Computed values

At the MACE-MPA-0 (machine-learned potential) level, FePt2Co6 in C2/m shows a ΔEf of -0.03 eV atom⁻¹. In the lab, Cu2ZnSnS4 (I-4) shows a formation enthalpy of -468 kJ/mol (at 298 K, by reaction calorimetry from simple sulphides). At the r2SCAN meta-GGA level, CZTS in Aem2 shows a ΔEf of -0.50 eV atom⁻¹. At the DFT (PBEsol) level, Ru2PtNiAl4 in P4mm shows a ΔEf of -0.76 eV atom⁻¹. According to PET-OMat-S (machine-learned potential), VZr₈ in I4/mmm (biaxially strained by -1.5% in the (001) plane) has a strain energy per atom of 1.376 meV/atom and a mean biaxial stress (tension positive) of -0.507 GPa.